crystal & symmetry & case & functional & remark & result & experiment \\
\hline
Mg₂GeSiN₄ & Pmn2₁ & In dopant on a Si site, substitution level 1/4 & CAM-B3LYP & doubtful & theoretical widest gap in the density of states around EF 4.027 eV; theoretical energy separation between the highest filled and lowest empty states 4.027 eV & - \\
Hg3Zn5S4Te4 & Pm & - & HSE06 hybrid DFT & - & theoretical widest gap in the density of states around EF 0.417 eV; theoretical energy separation between the highest filled and lowest empty states 0.417 eV & - \\
LiNbO3-type MgTiO3 & R3c & Te substituting for Ti, 1 in 8 & HISS & - & theoretical widest gap in the density of states around EF 3.668 eV; theoretical energy separation between the highest filled and lowest empty states 3.668 eV & undoped MgTiO3 (R-3): band gap = 3.7 eV (298 K) \\
In₂Al₂PAs₃ & P3m1 & - & GW (G0W0@HSE06) & - & theoretical widest gap in the density of states around EF 1.430 eV; theoretical energy separation between the highest filled and lowest empty states 1.430 eV & - \\
RbZnP & P6̄m2 & Ge dopant on a P site, substitution level 1/12 & HLE16 & - & theoretical widest gap in the density of states around EF 1.665 eV; theoretical energy separation between the highest filled and lowest empty states 0.000 eV & - \\
rhombohedral LaAlO3 & R-3c & Ca substituting for La, 1 in 8 & MS0 & - & theoretical widest gap in the density of states around EF 4.428 eV; theoretical energy separation between the highest filled and lowest empty states 0.000 eV & undoped LaAlO3 (perovskite, R-3c): band gap = 5.6 eV \\
InSiTe₃ & P3̄1m & - & DD-RSH-CAM & - & theoretical widest gap in the density of states around EF 1.069 eV; theoretical energy separation between the highest filled and lowest empty states 1.069 eV & - \\
Zn₈S₃Se₃Te₂ & P3m1 & - & DD-RSH-CAM & - & theoretical widest gap in the density of states around EF 1.694 eV; theoretical energy separation between the highest filled and lowest empty states 1.694 eV & - \\
2H-carborundum & P6₃mc & vanadium dopant on a Si site, substitution level 1/18 & WC & - & theoretical widest gap in the density of states around EF 1.218 eV; theoretical energy separation between the highest filled and lowest empty states 0.000 eV & undoped SiC (2H, P63mc): band gap = 3.2 eV \\
Cd₃HgSe₂Te₂ & Pm & neutral missing Te atom (next to 3 Cd and 1 Hg), 32 atoms/cell & PBEsol0 & - & theoretical widest gap in the density of states around EF 1.969 eV; theoretical energy separation between the highest filled and lowest empty states 1.969 eV & - \\
Cd₂SeTe & P3m1 & - & r2SCAN+rVV10 & - & theoretical widest gap in the density of states around EF 0.641 eV; theoretical energy separation between the highest filled and lowest empty states 0.641 eV & - \\
PbFCl-type lanthanum fluoride sulfide & - & N dopant on a S site, substitution level 1/8 & HSE06 hybrid DFT & - & theoretical widest gap in the density of states around EF 2.183 eV; theoretical energy separation between the highest filled and lowest empty states 2.183 eV; total spin magnetic moment of the cell 1 μ_B; maximum site-projected spin moment 0.872 μ_B & undoped LaSF (P4/nmm): band gap = 2.8 eV (optical absorption edge) \\
La₂GeBr₂ & P3̄m1 & Sn dopant on a Ge site, substitution level 1/7 & rVV10 & - & theoretical widest gap in the density of states around EF 0.288 eV; theoretical energy separation between the highest filled and lowest empty states 0.288 eV & - \\
YSc₂N₃ & Cmcm & P dopant on a N site (next to 2 Sc and 3 Y), substitution level 1/18 & RS-DDH & - & theoretical widest gap in the density of states around EF 1.924 eV; theoretical energy separation between the highest filled and lowest empty states 1.924 eV & - \\
K₂SrZn₂S₄ & C2/m & - & HSE06 hybrid DFT & - & theoretical widest gap in the density of states around EF 3.216 eV; theoretical energy separation between the highest filled and lowest empty states 3.216 eV & - \\
Ge7S3SeTe3 & P1 & neutral Se-on-S antisite (site 2 of 3), 70-atom cell & HSE06 hybrid DFT & - & theoretical widest gap in the density of states around EF 0.275 eV; theoretical energy separation between the highest filled and lowest empty states 0.275 eV & - \\
SrScAgTe3 & P21/m & - & HSE06 hybrid DFT & - & theoretical widest gap in the density of states around EF 1.062 eV; theoretical energy separation between the highest filled and lowest empty states 1.062 eV & - \\
paraguanajuatite (bismuth triselenide) & - & - & HSE06 hybrid DFT & - & theoretical widest gap in the density of states around EF 0.802 eV; theoretical energy separation between the highest filled and lowest empty states 0.802 eV & band gap = 0.3 eV (quintuple-layer structure, ARPES) \\
Sc2GaAl3N6 & P4mm & Ti substituting for Sc (site 1 of 2), 1 in 8 & GGA-PBEsol & - & theoretical widest gap in the density of states around EF 0.301 eV; theoretical energy separation between the highest filled and lowest empty states 0.000 eV & - \\
kesterite Cu2ZnSnSe4 & I-4 & - & HSE06 hybrid DFT & doubtful & theoretical widest gap in the density of states around EF 0.845 eV & band gap = 1.0 eV (tetragonal) \\
Ga5Al3Se7S & P3m1 & P substituting for Se (site 3 of 7), 3.57% P & DD-r2SCANH & doubtful & theoretical widest gap in the density of states around EF 0.962 eV & - \\
HZn₂BO₄ & P2₁ & - & HSE06 hybrid DFT & - & theoretical widest gap in the density of states around EF 4.878 eV; theoretical energy separation between the highest filled and lowest empty states 4.878 eV & band gap = 5.33 eV (powder, 295 K, diffuse reflectance) \\
chalcopyrite silver aluminum diselenide & - & - & DD-RSH-CAM & - & theoretical widest gap in the density of states around EF 2.814 eV; theoretical energy separation between the highest filled and lowest empty states 2.814 eV & band gap = 2.55 eV \\
Ca₂BiI & R3̄m & Te dopant on an I site, substitution level 1/7 & HSE06 hybrid DFT & - & theoretical widest gap in the density of states around EF 1.413 eV; theoretical energy separation between the highest filled and lowest empty states 0.000 eV & - \\
Sb2Se3 & - & S substituting for Se (site 1 of 2) in a sheet, 1 in 18 & HSE06 hybrid DFT & - & theoretical widest gap in the density of states around EF 1.718 eV; theoretical energy separation between the highest filled and lowest empty states 1.718 eV & - \\
BaClBr & Pnma & neutral missing Ba atom, 24 atoms/cell & HSE06 hybrid DFT & - & theoretical widest gap in the density of states around EF 3.079 eV; theoretical energy separation between the highest filled and lowest empty states 3.079 eV & - \\
tetragonal dizinc titanate & - & Ta dopant on a Ti site, substitution level 1/4 & vdW-DF2 & - & theoretical widest gap in the density of states around EF 2.323 eV; theoretical energy separation between the highest filled and lowest empty states 0.016 eV & undoped Zn2TiO4 (cubic inverse spinel, Fd-3m): optical gap = 3.56 eV (direct Tauc plot, phase assigned within multiphase powder, diffuse reflectance Tauc plot) \\
chalcopyrite CdSiAs2 & I-42d & N substituting for As, 1 in 16 & HSE06 hybrid DFT & - & theoretical widest gap in the density of states around EF 1.090 eV; theoretical energy separation between the highest filled and lowest empty states 1.090 eV & undoped CdSiAs2 (chalcopyrite, I-42d): band gap = 1.55 eV \\
ZrVO4 & P2/c & neutral Zr-on-V antisite, 24-atom cell & r2SCAN meta-GGA & - & theoretical widest gap in the density of states around EF 1.639 eV; theoretical energy separation between the highest filled and lowest empty states 0.440 eV & - \\
AuCoS₂ & P2/c & Ag dopant on an Au site, substitution level 1/8 & HSE06 hybrid DFT & - & theoretical widest gap in the density of states around EF 0.903 eV; theoretical energy separation between the highest filled and lowest empty states 0.903 eV & - \\
CdHg₂S₃ & C2 & neutral missing Hg atom, 24 atoms/cell & DD-RSH-CAM & - & theoretical widest gap in the density of states around EF 2.301 eV; theoretical energy separation between the highest filled and lowest empty states 2.301 eV & - \\
melilite-type dicalcium magnesium disilicate & - & Au dopant on a Mg site, substitution level 1/4 & DD-PBE0 & doubtful & theoretical widest gap in the density of states around EF 3.862 eV & undoped Ca2MgSi2O7 (P-421m): optical gap = 7.0 eV (roughly, between 10 K and room temperature, from the excitation spectra of Eu²⁺) \\